LiBeAs (P4/nmm), (100) facet, 3.7 Å thick film by DFT-PBE -> calculated band gap 1.4 eV
Mo4S3Se3Te2 (Pm), neutral Te vacancy (site 2 of 2), 24-atom cell, from the pure elements by PBE+D3(BJ) -> formation energy 2.4 eV
Bi2FeRuO6 (R3) by PET-OMat-S (machine-learned potential) (remark: doubtful: the cell and its end members may not have kept one structure) -> energy of mixing from BiRuO3 and BiFeO3 in the R3c structure -8.130 meV/atom
CsCNO (Pnma), (100) surface, 11.7 Å film by DFT-PBEsol -> ionization energy 5.8 eV
Ni3Sn (P63/mmc), (0001) surface, 8.4 Å film by RPBE (remark: doubtful: it includes the strain energy of another functional's geometry) -> surface energy 1.1 J/m²
HfTi2Si3C6 (P31m), neutral Ti vacancy, 36-atom cell, from the pure elements by DFT-PBEsol (remark: doubtful: it includes the strain energy of another functional's geometry) -> formation energy 7.7 eV
MnFeNi (P3m1) by DFT-PBEsol -> lattice constant a 2.428 Å, lattice constant c 5.978 Å
rhombohedral LaAlO3 (R-3c), Y substituting for La, 1 in 8 by DFT (r2SCAN) -> calculated widest gap near the Fermi level 4.710 eV, calculated gap between filled and empty levels 4.710 eV; vs expt.: undoped LaAlO3 (R-3c): band gap = 5.6 eV (single crystal, optical measurement)
PbSnSe2Te (R3m) by rVV10 -> formation energy -0.3 eV per atom
NaBiCl4 (C2/m) by PBE+D3(BJ) (remark: doubtful) -> hole mass (harmonic mean over directions) 2.210 m_e
beta-Y2Si2O7 (C2/m), (110) facet, 16.3 Å thick film by DFT-PBE -> electron affinity 2.1 eV
Cu4Al (R-3m), (0001) surface, 10.4 Å film by DFT-PBE -> mean distance to the nearest neighbour 2.560 Å, distance between the film's outermost nuclei 8.247 Å, shortest distance between two atoms 2.553 Å
BiSbTe2Se (R3m), 2D form, thickness 1 layer by HSE06@PBE (remark: doubtful) -> ionization energy 5.7 eV
α-quartz SiO2, Ga_Si, with 16.7% gallium by DFT-PBE -> calculated widest gap near the Fermi level 5.200 eV, calculated gap between filled and empty levels 0.031 eV; vs expt.: undoped SiO2 (quartz, P3121): band gap = 9.0 eV (approximate)
Si7C (P-43m), N_C, 1 of 4 replaced by DFT (LDA) -> density of states within about 0.4 eV of the Fermi level 0.122 states/eV per atom
orthorhombic MgSiN2 (Pna21) by DFT-PBEsol -> lattice constant a 5.277 Å, lattice constant b 6.470 Å, lattice constant c 4.994 Å; vs expt.: a = 5.282, b = 6.459, c = 4.986 Å (293 K, powder XRD, on the paper's own axes)
CuAl2-type FeGe2, (101) facet, 7.5 Å thick film by DFT-PBE (remark: not the ground state) -> magnetic moment 0.5 μB per atom
BaMoAs2O8 (C2/m) by DFT-PBEsol -> calculated band gap 0.0 eV
SrBiSbO6 (P312) by SevenNet-l3i5 (machine-learned potential) -> transverse speed of sound in a polycrystal 2.479 km/s, elastic Debye temperature 327.3 K
Hg4ZnS5 (R3m), (11-20) surface, 6.2 Å film by r²SCAN+D3(BJ) (remark: doubtful: it includes the strain energy of another functional's geometry) -> surface energy 0.4 J/m²
ordered W0.25Mo0.75Se0.5Te1.5 (P3m1) by rVV10 -> lattice constant a 3.535 Å, lattice constant c 27.95 Å
ordered Sc0.5In0.5N (P4/mmm), (110) facet, 4.6 Å thick film by hybrid DFT (HSE06) -> calculated smallest direct gap 1.403 eV
HfZr2N3 (P-3m1) by PET-OMAD-S (machine-learned potential) -> volume 12 Å³ per atom
Mo3Se4 (R-3m), 2D form, thickness 1 layer by PBE+D3(BJ) -> mean distance to the nearest neighbour 2.535 Å, height between the outermost atoms 11.37 Å, lattice constant a 3.124 Å
rutile MoO2, (001) facet, 6.7 Å thick film by DFT (LDA) -> mean distance to the nearest neighbour 1.894 Å, distance between the film's outermost nuclei 5.160 Å
Sc2AlN3 (Immm), Ti substituting for Sc, 1 in 10 by DFT (r2SCAN) (remark: doubtful: it includes the strain energy of another functional's geometry) -> substitution energy 0.5 eV
PdCoO2 delafossite, (11-20) facet, 8.6 Å thick film by PBEsol+U -> density of states within about 0.2 eV of the Fermi level 0.256 states/eV per atom
LiGaO2 (I41/amd), (001) facet, 6.4 Å thick film by DFT (r2SCAN) -> electron affinity 4.0 eV
HfNiSi, thin (110)-oriented layer, film thickness ~10 Å, plane indexed on the ordered lattice, V replacing the outermost Hf atoms by RPBE (remark: doubtful: so small a gap may close between the k-points) -> calculated band gap 0.0 eV
ZrNbN2 (Pmma) by DFT-PBEsol -> formation energy -1.6 eV per atom
B1 MgSe, (001) facet, 16.3 Å thick film by rSCAN -> electron affinity 3.1 eV
Hf2Ta3 (C2/m) by DFT (LDA) -> lattice constant a 13.82 Å, lattice constant b 4.624 Å, lattice constant c 2.902 Å, density 16.16 g/cm³, mean distance to the nearest neighbour 2.810 Å, β of the conventional cell 94.14 °